Formula & Symmetry & Method & Result & observed \\
\hline
hexagonal Br2 I1 In3 & P$\bar{6}$m2, #187 & SevenNet-0 (machine-learned potential) & elastic modulus C$_{44}$ 4.58 GPa; Poisson's ratio ν$_{H}$ in the Hill approximation 0.363; polycrystalline P-wave velocity 1.957 km/s; isotropic aggregate V$_{S}$ 0.907 km/s; Θ$_{D}$ (elastic) 89.39 K & - \\
h-BN & P63/mmc & GFN1-xTB (tight binding) & elastic modulus C$_{44}$ 0.77 GPa & C44 7.7 GPa (hexagonal layered, inelastic x-ray scattering) \\
rhombohedral ordered Sn$_{0.5}$Ge$_{0.4}$Si$_{0.1}$ & R3m, #160 & SevenNet-l3i5 (machine-learned potential) & elastic modulus C$_{44}$ 15.05 GPa & - \\
LaAgPb5 & P4/mmm & PET-OMAD-S (machine-learned potential) & elastic modulus C$_{44}$ 6.28 GPa; Poisson's ratio ν$_{H}$ in the Hill approximation 0.429; polycrystalline P-wave velocity 2.277 km/s; isotropic aggregate V$_{S}$ 0.801 km/s; Θ$_{D}$ (elastic) 88.24 K & - \\